Simulation summary

DFT (r2SCAN) run on Yb2OS2 [P21/c], (010) surface, 13.4 Å film finished: E_surf = 1.27 J m⁻²
HSEsol run on Nb8V2Mo [C2/m], (100) surface, 7.5 Å film (remark: doubtful: it includes the strain energy of another functional's geometry) finished: E_surf = 2.85 J m⁻²
DFT (r2SCAN) run on PdCuSn [I4/mmm] finished: lattice constant a = 3.855 Å, cell length c = 13.42 Å, calculated density = 9.616 g/cc, average nearest-neighbour interatomic distance = 2.655 Å, minimum nearest-neighbour distance = 2.612 Å
SevenNet-0 (machine-learned potential) run on PbSnSe2, neutral Se-on-Pb antisite in a sheet, 36-atom cell, from the pure elements (remark: doubtful: it includes the strain energy of another functional's geometry) finished: formation energy E_f = 1.15 eV
DFT (PBEsol) run on Zn4Al3InN4O4 [P1] finished: harmonic mean of the directional hole effective masses = 1.562 mₑ, 50th-percentile optical transition energy = 7.459 eV, energy relative to the composition-weighted average of ZnAlNO and ZnInNO in their Pca21 forms = 14.45 meV/atom
hybrid DFT (HSE06) run on Al3 Mg1 Ru2 [P4/mmm], Pb_Mg, 1 in 9 finished: mean density of states in a window of roughly ±0.4 eV centred on EF = 0.174 states/eV per atom
DFT (PBEsol) run on In2 Pd1 [Fm-3m], (111) surface plane, 7.3 Å film finished: theoretical electronic band gap = 0.00 eV
DFT (PBEsol) run on I6 Li1 Na1 Re1 [P312] (remark: not the ground state) finished: average electron effective mass = 0.86 mₑ
DFT (r2SCAN) run on Al1 Ga2 Ni3 [P-3m1], (11-20) surface plane, 8.1 Å film finished: work function = 4.84 eV
r2SCAN+D3(BJ) run on L12 NbRu3 [Pm-3m] finished: mean density of states in a window of roughly ±0.2 eV centred on EF = 1.014 states/eV per atom, average band velocity magnitude at EF = 5.228 10⁵ m/s
BEEF-vdW run on ordered Zr0.5Ti1.5V3Ir [R3m] finished: cell volume per atom = 15.5 Å3/atom
DFT (r2SCAN) run on Cs1 Te2 Ti1 [C2/c], neutral Te_Ti, 32-atom cell finished: total spin magnetic moment of the cell = 4 μ_B, largest local spin magnetic moment μ_spin = 0.960 μ_B
PET-OMat-S (machine-learned potential) run on rhombohedral LaCoO3 finished: cell volume per atom = 11.5 Å3/atom; vs experiment: LaCoO3 (Pm-3m): volume 11.15 Å³/atom (diffraction)
hybrid DFT (HSE06) run on MgRuIrSn [F-43m], Sb substituting for Sn, 25% Sb finished: mean density of states in a window of roughly ±0.4 eV centred on EF = 0.177 states/eV per atom
vdW-DF3-opt1 run on CuInSn2 [P4/mmm] finished: mean density of states in a window of roughly ±0.2 eV centred on EF = 0.422 states/eV per atom
PET-OMat-S+D3(BJ) (machine-learned potential) run on chalcopyrite Ga0.5Al0.5As [I-42d], (110) surface plane, 10.0 Å film finished: E_surf = 0.89 J m⁻²